Q: What does derived from a search for surface states (r2SCAN) give for beta-GaAlO3?
A: The surface band gap as a percentage of the bulk gap at the semi-local level is 98 %.

Task: estimate the r2SCAN meta-GGA result for CaGe2O5 (C2/c).
Answer: formation energy -2.20 eV atom⁻¹

Task: estimate the r2SCAN+rVV10 result for orthorhombic GeS (germanium monosulfide) (Pmn21).
Answer: atomic volume 23.4 A^3/atom
In experiments on GeS (Pnma), the volume is 20.54 Å³/atom (diffraction).

Q: What does r2SCANh give for monoclinic AuGa15As15I (Cm)?
A: The computed bandgap energy is 0.94 eV.